When V5Si (Cmmm) is calculated with r²SCAN+SOC, the density of states within about 0.2 eV of the Fermi level is 0.838 states/eV per atom.
When Sr3Al2As4 (C2/c) (+0.75% biaxial strain in the (100) plane) is calculated with r²SCAN, the energy relative to the unstrained cell is 0.933 meV/atom and the mean in-plane stress, positive in tension is 0.724 GPa.
We ran PET-OMAD-S (machine-learned potential) on Ga3Al2AsN2P2 (Cm) and found that its bulk modulus is 104 GPa.
When YbMn2Sb2 (P-3m1) is calculated with r²SCAN, the lowest optical phonon at the zone centre (negative if imaginary) is 73.45 cm⁻¹.
When Al2AsSb (P-4m2) (-1.5% uniaxial strain along [110]) is calculated with HSE06, the theoretical smallest direct gap is 1.309 eV, the energy relative to the unstrained cell is 1.282 meV/atom and the uniaxial stress, positive in tension is -1.014 GPa.
We ran HSE06 on AlB3N4 (P-4m2) and found that its theoretical band gap is 4.77 eV.
We ran PBEsol+SOC on FrInSe2 (R-3m) and found that its volume is 30.5 Å³/atom.
When Y4Hf3ZrPb4 (C2/m) (on the lattice of Y4Hf3ZrSb4) is calculated with PET-OMat-S (machine-learned potential), the lowest optical phonon at the zone centre (negative if imaginary) is 38.88 cm⁻¹.
We ran optB86b-vdW on AgZn2AlS4 (I-42m) and found that its formation energy is -0.88 eV/atom.
When CdZn3Se4 (P-4m2) (+0.75% biaxial strain in the (110) plane) is calculated with CHGNet 0.3.0 (machine-learned potential) (remark: without LO-TO splitting), the highest zone-center phonon is 187 cm-1.
We ran PBEsol on Ba2Zn2SiIn (P-6m2) and found that its lowest optical phonon at the zone centre (negative if imaginary) is 47.34 cm⁻¹.
We ran PBEsol on CaHgBr2 (R-3m) (on the lattice of CaHgI2) (remark: without LO-TO splitting) and found that its highest zone-center phonon is 203 cm-1.
We ran r²SCAN on RbScCdBr6 (P312) and found that its formation energy is -1.80 eV/atom.
We ran r²SCAN+D3(BJ)-ATM on Rb2ZrCl6 (R-3) (+2.4% biaxial strain in the (11-20) plane) and found that its volume is 29.7 Å³/atom. As measured, unstrained Rb2ZrCl6 (Fm-3m) has a volume of 29.29 Å³/atom (diffraction).
We ran r²SCAN on SrLaAsS (R3m) (+5.4% shear strain between [11-20] and [0001]) and found that its mean distance to the nearest neighbour is 2.981 Å, its shortest distance from La to its first shell of neighbours is 2.964 Å and its longest distance from La to its first shell of neighbours is 3.135 Å.
When chalcopyrite CuAlS2 is calculated with r²SCAN+D3(BJ), the static dielectric constant is 7.9. Measurements on it find a static permittivity of 7.
When NiAuSn2 (P-3m1) is calculated with HSE06, the density of states within about 0.2 eV of the Fermi level is 0.332 states/eV per atom and the mean Fermi velocity is 9.806 10⁵ m/s.
When Mn3HgTe4 (Pm) is calculated with r²SCAN (remark: not the ground state), the volume is 33.0 Å³/atom.
We ran HSE12s on Cu3AsSe3S (R3m) (at 1 GPa) and found that its theoretical band gap is 0.00 eV.
When ordered Mg0.25Zn0.75Te (Amm2) is calculated with PBEsol, the theoretical band gap is 1.23 eV. Experimentally, Mg0.25Zn0.75Te (alloy, F-43m) has a band gap of 2.4 eV (UV-vis-NIR transmittance).
When RbLi2BN2 (I4/mmm) is calculated with PBEsol, the electron effective mass is 0.44 m_e.
We ran HSE06 on Sc2P (P4/nmm) and found that its density of states within about 0.2 eV of the Fermi level is 0.560 states/eV per atom, its shear modulus (Hill average) is 74.21 GPa, its Young's modulus (Hill average) is 178.6 GPa, its elastic constant C11 is 176.1 GPa, its elastic constant C12 is 56.26 GPa and its elastic constant C13 is 49.13 GPa.
We ran r²SCAN on Rb2PtO2 (Immm) and found that its static dielectric constant is 8.9.
When Ta5Rh (P4/mmm) (-1% biaxial strain in the (001) plane) is calculated with SCAN+rVV10, the volume is 16.6 Å³/atom.